{"formula": "NbV2In", "sg": "P4/mmm", "xc": "HISS", "calculated energy band gap [eV]": 0.00}
{"formula": "TiTaAl2", "sg": "Pmmm", "xc": "PBEsol", "formation energy from the elements [eV/atom]": -0.32}
{"formula": "β-W-type Nb3In", "case": "+1% (110) biaxial strain", "xc": "PET-OMAD-S (machine-learned potential)", "strain-induced change in total energy [meV atom⁻¹]": 1.267, "average in-plane normal stress (+ tensile, − compressive) [GPa]": 1.082}
{"formula": "Mg3ZnGe8", "sg": "R-3m", "xc": "vdW-DF2", "formation energy from the elements [eV/atom]": 0.03}
{"formula": "NbGe2", "sg": "I4/mmm", "xc": "BEEF-vdW", "density of electronic states g(E) within roughly 0.2 eV on either side of the Fermi level [states/eV per atom]": 0.324, "avg. Fermi velocity vF [10⁵ m/s]": 6.710}
{"formula": "Cd5Hg2S6Se", "sg": "Imm2", "xc": "r2SCAN", "formation energy from the elements [eV/atom]": -0.65}
{"formula": "Ag2ScPd2", "sg": "C2/m", "xc": "HSE06", "density of electronic states g(E) within roughly 0.2 eV on either side of the Fermi level [states/eV per atom]": 0.348}
{"formula": "B2Al2NAsP2", "sg": "C2", "xc": "MS1", "direction-averaged hole mass mh (harmonic mean) [m_0]": 0.362, "mixing enthalpy with respect to C2 B2Al2NP3 and C2 B2Al2NAs3 [meV atom⁻¹]": -20.16}
{"formula": "SrCa2Cd", "sg": "P4mm", "xc": "PET-OMat-S (machine-learned potential)", "mean atomic volume [Å³ per atom]": 38.1}
{"formula": "Ti2Mn2Al3Ga", "sg": "I4mm", "xc": "PBEsol", "mass density [g/cm^3]": 5.237, "average nearest-neighbor distance [Å]": 2.622, "unit-cell parameter a [Å]": 3.901, "unit-cell edge length c [Å]": 14.85, "mean interatomic distance between aluminum and its 12 nearest neighbouring atoms [Å]": 2.718, "mean interatomic distance between gallium and its 12 nearest neighbouring atoms [Å]": 2.712}
{"formula": "K2CrO2", "sg": "P-3m1", "xc": "r²SCAN+rVV10", "calculated energy band gap [eV]": 0.00}
{"formula": "Ba2Cu2CoO2S2", "sg": "I4/mmm", "case": "12 GPa", "xc": "PBEsol", "density of electronic states g(E) within roughly 0.2 eV on either side of the Fermi level [states/eV per atom]": 0.320, "spin polarization ratio near the Fermi energy [%]": -53.00, "largest atomic spin magnetic moment [μ_B]": 1.452, "measured": "Ba2Cu2CoO2S2 (I4/mmm) at ambient pressure: ordered moment = 4.45 μB (for Co, powder neutron diffraction)"}
{"formula": "Al3PAs2", "sg": "I-4m2", "case": "+1.6% (110) biaxial strain", "xc": "r2SCAN", "unit-cell parameter a [Å]": 3.968, "unit-cell edge length c [Å]": 17.07, "mass density [g/cm^3]": 3.235, "average nearest-neighbor distance [Å]": 2.433, "shortest Al–neighbor distance in the first coordination shell [Å]": 2.405, "distance from aluminum to the furthest atom in its first coordination sphere [Å]": 2.460}
{"formula": "MgCdZn4Se2Te4", "sg": "C222", "xc": "HSE06", "formation energy from the elements [eV/atom]": -0.73}
{"formula": "Be2SnGeP4", "sg": "I-4", "xc": "PBEsol", "me* [m_0]": 0.33}
{"formula": "Sr2CrNbO6", "sg": "C2/m", "case": "+2% uniaxial strain along [010]", "xc": "PET-OMat-S+D3(BJ) (machine-learned potential)", "remark": "not the ground state", "mean atomic volume [Å³ per atom]": 12.7}
{"formula": "LuSi2TaO8", "sg": "I-4", "case": "in the LaSi2TaO8 lattice", "xc": "HSE06", "calculated energy band gap [eV]": 4.91}
{"formula": "TiWS2Te2", "sg": "P-6m2", "xc": "PBEsol+DMFT", "max. long-lived d moment (PM state) [μ_B]": 0.168, "max. instantaneous d moment [μ_B]": 1.449, "quasiparticle mass enhancement factor m*/mb": 1.098}
{"formula": "rubidium hexafluorotantalate(V)", "sg": "Fm-3m", "case": "+3% strain along the [111] axis, no transverse cell relaxation", "xc": "evGW0@r²SCAN", "calculated energy band gap [eV]": 11.94}
{"formula": "calcium difluoride", "sg": "Fm-3m", "xc": "AM05", "mean atomic volume [Å³ per atom]": 13.4, "measured": "volume = 13.58 Å³/atom (diffraction)"}
{"formula": "VCo", "sg": "P2_1/m", "xc": "PBEsol", "lowest q = 0 optical phonon frequency ν_opt (minus sign if imaginary) [cm-1]": 125.1}
{"formula": "lithium gallium sulfide", "sg": "I-42d", "xc": "r2SCAN", "remark": "without LO-TO splitting", "maximum zone-center phonon frequency (no LO-TO splitting) [cm-1]": 380}
{"formula": "BaYbB2O6", "sg": "R-3", "xc": "r2SCAN", "remark": "doubtful: differences from other cells or methods may come from unequal k-meshes, smearings or other settings; without LO-TO splitting", "maximum zone-center phonon frequency (no LO-TO splitting) [cm-1]": 1240}
{"formula": "K2PbSnSb2", "sg": "P3m1", "xc": "PBEsol", "remark": "without LO-TO splitting", "maximum zone-center phonon frequency (no LO-TO splitting) [cm-1]": 169}